First-principles data

Ti₁₉GeS₃₆ (#164) | r2SCAN | bulk modulus B 41 GPa
Ba-Ga compound Ba₇Ga₃ (#186) | r2SCAN+rVV10 | bulk modulus B 13 GPa
InSi₁₈As₆ (#1) | r2SCAN | bulk modulus B 76 GPa
Sc-Hf-Ir-Au compound Sc₂HfIr₂Au₂ (#139) | r2SCAN | bulk modulus B 170 GPa
Cu-Sn compound Cu₃Sn (#194) | r2SCAN | bulk modulus B 125 GPa [observed: Cu3Sn (Pmmn): bulk modulus 113.8 GPa (ultrasonic pulse-echo)]
Lu₂Bi₂Hf₃O₁₂ (lutetium bismuth hafnium oxide) (#2) | r2SCAN | bulk modulus B 167 GPa
Cd₃Al₂Sn₃As₈ (cadmium aluminum tin arsenide) (#111) | r2SCAN+rVV10 | bulk modulus B 62 GPa
Na₂Mg₅Al₁₈O₃₂F₂ (#12) | r2SCAN | bulk modulus B 174 GPa
Heusler Pd₂MnIn | r2SCAN | bulk modulus B 138 GPa
NaZn2AlTe4 (I-4) | r2SCAN | bulk modulus B 40 GPa
NbMo2Te5I (Pmmn) | r2SCAN | bulk modulus B 27 GPa
Ca₅Ge₂Te₂ (#64) | r2SCAN | bulk modulus B 44 GPa
Sc2NiCu3 (R-3m) | r2SCAN | bulk modulus B 127 GPa
gallium(III) selenate (#148) | r2SCAN | bulk modulus B 58 GPa
nickel(II) pyrovanadate (#12) | r2SCAN+rVV10 | bulk modulus B 140 GPa
elpasolite Cs₂NaScBr₆ | r2SCAN+rVV10 | bulk modulus B 22 GPa
CaYNi4 (F-43m) | r2SCAN | bulk modulus B 115 GPa
Sc₈Hf₂N₉ (scandium hafnium nitride) (#166) | r2SCAN | bulk modulus B 206 GPa
Ga₅AlO₉ (gallium aluminum oxide) (#147) | r2SCAN+rVV10 | bulk modulus B 243 GPa
Li-La-Ni compound LiLaNi (#189) | r2SCAN | bulk modulus B 47 GPa
AlSi₂C₂N (#36) | r2SCAN | bulk modulus B 220 GPa
Hg₄Zn₃BeSe₈ (mercury zinc beryllium selenide) (#17) | r2SCAN+rVV10 | bulk modulus B 62 GPa
LuZrCo2Si2 (P21/m) | PBEsol | bulk modulus B 159 GPa
Be₄PoTe₃ (#31) | r2SCAN+rVV10 | bulk modulus B 59 GPa